First-principles data

Crystal  Symmetry  Functional  Cohesive energy [eV/atom]  observed
BePbN2  I-42d, #122  AFQMC  4.167  -
GaAlB2As4  Cm  AFQMC  3.981  -
BaHOBr  P63mc  AFQMC  4.302  -
cubic CaF2  -  AFQMC  5.449  cohesive energy 370 kcal/mol (total bonding energy per mole of formula units)
KAlSe2  I-42d  AFQMC  3.743  -
SrCaNCl  R3m, #160  AFQMC  4.114  -
LiGeNO  Pmmn, #59  AFQMC  4.452  -
SrClBr  P21/m  AFQMC  4.141  -
Sr2ZnO3  Immm  AFQMC  4.625  -
CsH2P  Cm, #8  AFQMC  2.628  -
GaB4N3P2  Imm2, #44  AFQMC  5.116  -
Li2ClBr  P-4m2, #115  AFQMC  3.448  -
zinc-blende MgS  -  AFQMC  3.984  MgS (Fm-3m): cohesive energy 4.04 eV per atom (with the zero-point energy taken out)
wurtzite GaN  P63mc  AFQMC  4.608  cohesive energy 4.48 eV per atom (wurtzite)
NiAs-type MgSe  -  AFQMC  3.590  MgSe (phase not stated): cohesive energy 662 kJ/mol (heats of formation)
CsIO3  R3m, #160  AFQMC  3.111  -
Ba2Se3  P-1  AFQMC  4.140  -
CaHN  I4mm  AFQMC  3.840  -
LiI  P-3m1, #164  AFQMC  2.920  LiI (Fm-3m): cohesive energy 544 kJ/mol (sum over several changes of state)
KLiCdO2  P3m1  AFQMC  3.322  -
Bi2S2Te  C2/m  AFQMC  3.000  -
K2CdGeO4  I-4, #82  AFQMC  4.037  -
LiS  P-1, #2  AFQMC  3.443  -
CaH2CdO2Cl2  P3m1, #156  AFQMC  3.776  -